{"formula": "cubic BaZrO₃", "sg": "Pm3̄m", "case": "(111)-plane biaxial strain: +2%", "xc": "GGA-PBE", "average volume per atom [Å³/atom]": 15.5, "observed": "unstrained BaZrO3 (Pm-3m): volume = 14.73 Å³/atom (diffraction)"}
{"formula": "Pb₂TiHfO₆ (lead titanium hafnium oxide)", "sg": "Amm2", "case": "under 6 GPa pressure", "xc": "GGA-PBEsol", "a [angstrom]": 3.979, "lattice parameter b [angstrom]": 7.911, "unit-cell parameter c [angstrom]": 8.069, "mass per unit volume [g/cm³]": 9.633, "average nearest-neighbor distance ⟨dNN⟩ [angstrom]": 2.041, "shortest bond length from O to its first coordination sphere [angstrom]": 1.803}
{"formula": "V-W compound VW₂", "sg": "Fmmm", "case": "(001)-plane biaxial strain: +1.6%", "xc": "RPBE", "average volume per atom [Å³/atom]": 15.8}
{"formula": "NbW₂MoSe₈ (niobium tungsten molybdenum selenide)", "sg": "P6̄m2", "case": "(0001)-plane biaxial strain: -4.5%", "xc": "GFN1-xTB (tight binding)", "average volume per atom [Å³/atom]": 17.4}
{"formula": "Cd₃AlGaSnO₈", "sg": "Cm", "case": "(010)-plane biaxial strain: +1%", "xc": "GGA-PBE", "strain energy Es [meV/atom]": 1.657, "mean in-plane normal stress in the tension-positive convention [GPa]": 2.191}
{"formula": "Ti-Mn compound TiMn₂", "sg": "P6₃/mmc", "case": "(0001)-plane biaxial strain: -2%", "xc": "GGA-PBEsol", "relative change in the (0001) interplanar spacing [%]": 2.038}
{"formula": "Ga₇P₄As₃", "sg": "R3", "xc": "GGA-PBEsol", "a [angstrom]": 10.35, "unit-cell parameter c [angstrom]": 9.579, "mass per unit volume [g/cm³]": 4.695, "average nearest-neighbor distance ⟨dNN⟩ [angstrom]": 2.375, "shortest bond length from P to its first coordination sphere [angstrom]": 2.357, "d_max from P to its first coordination shell [angstrom]": 2.374}
{"formula": "SnSiO₄", "sg": "Cmmm", "xc": "r²SCAN+rVV10", "average volume per atom [Å³/atom]": 9.8}